Simulation summary

When the Rb2Te2(10-11) surface (space group #189) is calculated with r2SCAN+D3, the γ_surf is 0.26 J/m^2.
When MnCrTi(PO4)3 (space group R3c) is calculated with r2SCAN+U, the elastic shear modulus is 67 GPa and the Young's modulus is 175 GPa.
We ran DFT-r2SCAN on CdSiN2 (space group Pna21) and found that its lattice contribution to the thermal conductivity along a at 300 K (Boltzmann transport, r2SCAN functional) is 24.00 W m⁻¹ K⁻¹, its lattice thermal conductivity along the b axis at 300 K (BTE, r2SCAN) is 27.00 W m⁻¹ K⁻¹, its phonon thermal conductivity along the c axis at 300 K from r2SCAN Boltzmann transport calculations is 28.68 W m⁻¹ K⁻¹, its phonon mean free path at 50% cumulative lattice thermal conductivity at 300 K (BTE, r2SCAN) is 423.2 nm, its directionally averaged lattice thermal conductivity κl at 300 K for a monoisotopic composition (Peierls–Boltzmann equation, r2SCAN) is 27.73 W m⁻¹ K⁻¹ and its Γ_4ph/Γ_total of heat-carrying phonons at 300 K (r2SCAN, BTE) is 5.6 %.
When Fe2Ir (space group #63) is calculated with DFT-r2SCAN, the maximum local magnetic moment is 3.21 Bohr magnetons, the saturation magnetisation μ_0M_s is 2.09 T, the magnitude of the spin polarization at the Fermi level is 31 % and the magnetic energy difference ΔE = E_other − EFM (lowest-energy other order) is 76 meV per magnetic atom.
We ran DFT-r2SCAN on Ba3FeTa2O9 (space group P-3m1) and found that its calculated density is 7.81 g/cm3, its decomposition energy ΔEd (compound minus competing phases) is -3 meV atom⁻¹ and its cohesion energy is 6.56 eV per atom.
We ran G₀W₀@r2SCAN on PdCd2In (space group F-43m) and found that its inelastic lifetime τ of 2 eV electrons in the G0W0 approximation is 17.1 fs, its hot-electron inelastic mean free path at 2 eV calculated with G0W0 is 20.5 nm, its hot-electron inelastic mean free path at 5 eV calculated with G0W0 is 4.34 nm, its G0W0 hole lifetime at 2 eV is 15.0 fs and its hole λ_inel (2 eV, G₀W₀) is 8.4 nm.
When SrNi5P2 (space group #71) is calculated with DFT-r2SCAN, the formation energy is -0.57 eV per atom.
We ran r2SCAN+rVV10 on AgHgSBr (space group #51) and found that its volume is 26.1 Å3/atom. In the lab, AgHgSBr (Pmma) shows a volume of 26.49 Å³/atom (diffraction).
We ran r2SCAN+rVV10 on Mg3Te2Se (space group #9) and found that its volume is 30.7 Å3/atom.
When warwickite-type MgGaO(BO3) (gap: HSE06, wavelength: 589, thickness: 500) is calculated with DFT-r2SCAN, the calculated EP at the smallest direct gap is 1.15 eV.
When shandite Co3In2S2 is calculated with DFT-r2SCAN, the calculated density is 7.03 g/cm3, the decomposition energy ΔEd (compound minus competing phases) is 74 meV atom⁻¹, the cohesion energy is 3.88 eV per atom and the Fermi-level density of states is 0.07 per eV per atom.
We ran the Bethe-Salpeter equation (on r2SCAN's bands) on praseodymium oxysulphide (space group #164) and found that its lowest singlet exciton binding energy from the Bethe–Salpeter equation is 0.422 eV, its singlet–triplet energy gap ΔEST is 93.3 meV, its lowest bright exciton oscillator strength for optimally polarised light is 0.4 per nm³, its total oscillator strength f_tot of the first bright exciton is 0.29 per nm³, its splitting between the lowest singlet and the first non-dark singlet is 0.000 meV and its energy separation from S1 to the first bright excitonic state is 0.000 meV.
When Sc3ZrO (space group #123) is calculated with DFT-r2SCAN, the calculated bandgap is 0.00 eV.
When Gd3ScO6 (space group #148) (temperature: 300) is calculated with Boltzmann equation in PET-OMat, on a structure that the potential relaxed and DFT didn't (remark: without scattering by spins), the κL along b at 300 K (BTE, MLIP) is 7.70 W m⁻¹ K⁻¹ and the lattice thermal conductivity along [001] at 300 K obtained by solving the BTE with MLIP force constants is 6.92 W m⁻¹ K⁻¹.
When the Sr2Co2Ge2N(20-1) surface (space group #12) is calculated with DFT-r2SCAN, the E_vac − EF is 2.36 eV.
We ran DFT-r2SCAN on rutile-type vanadium difluoride and found that its maximum local magnetic moment is 2.26 Bohr magnetons, its saturation magnetisation μ_0M_s is 0.00 T and its magnetic energy difference ΔE = E_other − EFM (lowest-energy other order) is -8 meV per magnetic atom.
When Cu2CdSnTe2Se2 (space group #42) is calculated with Boltzmann equation in r2SCAN+rVV10 (remark: without scattering by electrons), the κL,max/κL,min at 300 K (r2SCAN, BTE) is 1.28, the 300 K lattice thermal conductivity (LTC) in the lowest-κ direction from r2SCAN Boltzmann transport calculations is 3.47 W m⁻¹ K⁻¹, the isotropic average of the lattice thermal conductivity tensor at 300 K (Boltzmann transport, r2SCAN meta-GGA) is 4.04 W m⁻¹ K⁻¹ and the direction-averaged lattice thermal conductivity κL for 20 nm grains at 300 K from dispersion-corrected r2SCAN is 1.16 W m⁻¹ K⁻¹.
We ran DFT-r2SCAN on Ag2PdO2 (space group #71) and found that its compression modulus is 106 GPa.
We ran an optimally tuned hybrid (PBE-based, with a spin-orbit correction) on K3Ag9Sb4S12 (space group #82) and found that its calculated optimally tuned hybrid-functional separation between the lowest direct gap and the fundamental gap is 0.08 eV.
We ran DFT-r2SCAN on aluminum orthoniobate (space group #8) and found that its magnetization M is 0.00 μB per atom.
When SrGeSe2 (space group P21/c) (temperature: 600, bands: hse06, carriers: electrons, doping: 19) is calculated with strained cells' levels (r2SCAN, without spin-orbit coupling), the electron DP constant is 2.5 eV.
When ferroelectric lithium metaniobate (space group #161) is calculated with Meep, on r2SCAN with the gap of HSE06, the flat-lens zone efficiency η under 532 nm illumination is 40.9 %.
We ran DFT-r2SCAN on GaOF (space group #92) and found that its magnetization M is 0.00 μB per atom.
We ran DFT-HSE06 on Be5Te3Se2 (space group I-4m2) and found that its calculated smallest direct gap is 2.72 eV.